Simulation summary

DFT (r2SCAN) predicts that copper cobaltite [R3m] has a ρ_calc of 6.18 g/cm3, a formation energy ΔEcp relative to the most competing phases of 45 meV atom⁻¹, a crystal binding energy relative to isolated atoms of 4.67 eV atom⁻¹ and a total density of states (TDOS) at EF of 0.41 per eV per atom.
hybrid DFT (HSE06) gives beryllium silicate [Pmn21] a volume per atom of 9 Å³/atom. Measurements on Be2SiO4 (R-3) find a volume of 8.85 Å³/atom (diffraction).
DFT (r2SCAN) predicts that the Zr-Ru-Rh-Cu compound Zr6RuRhCu [I4cm] has a volume per atom of 20 Å³/atom.
DFT (r2SCAN) gives LiCa3Fe2N3 (lithium calcium iron nitride) [Cccm] a volume per atom of 16 Å³/atom.
DFT (PBE) predicts that BeAl2O4 [Fd-3m] has a bulk modulus K of 205 GPa. In experiments on BeAl2O4 (chrysoberyl, Pnma), the bulk modulus is 240 GPa (single crystal, 298 K, adiabatic).
r2SCAN+U gives iron vanadate [Cmmm] a calculated bandgap of 2.0 eV. When FeVO4 (P-1) is measured, the optical gap is 2.1 eV.
hybrid DFT (HSE06) predicts that NdSmO3 [Cm] (remark: 4f levels left out) has a calculated smallest direct gap of 5.27 eV.
DFT (r2SCAN) gives the Sr-Ag-In compound SrAg3In2 [P6/mmm] (without spin polarization) a ρ_calc of 7.54 g/cm3, a crystal binding energy relative to isolated atoms of 2.79 eV atom⁻¹ and a total density of states (TDOS) at EF of 0.39 per eV per atom.
DFT (r2SCAN) gives La2Cd7In2Bi9 [Cm] (no spin) a volume per atom of 34 Å³/atom.
hybrid DFT (HSE06) gives potassium hexafluorohafnate [P-62m] a calculated smallest direct gap of 9.45 eV.
hybrid DFT (HSE06) predicts that KTaN2 (potassium tantalum nitride) [I-42d] has a calculated smallest direct gap of 3.68 eV. In experiments on KTaN2 (Pbca), the band gap is 2.5 eV (powder, diffuse reflectance).
r2SCAN+rVV10 gives NbRu3C (niobium ruthenium carbide) [Pm-3m] a net magnetic moment μ of 0.0 μ_B/atom.
DFT (r2SCAN) predicts that calcium superoxide [P42/n] has a ρ_calc of 2.55 g/cm3 and a crystal binding energy relative to isolated atoms of 3.85 eV atom⁻¹.
DFT (PBE) predicts that La2Sc3Ta4N11 (lanthanum scandium tantalum nitride) [C2/m] has a ρ_calc of 8.72 g/cm3, a formation energy ΔEcp relative to the most competing phases of 1 meV atom⁻¹, a crystal binding energy relative to isolated atoms of 7.02 eV atom⁻¹ and a total density of states (TDOS) at EF of 0.14 per eV per atom.
PBE+U gives Co3OF5 [P1] a net magnetic moment μ of 0.4 μ_B/atom.
r2SCAN+U gives Ca3FeSnO6 (calcium iron tin oxide) [R-3c] a volume per atom of 13 Å³/atom.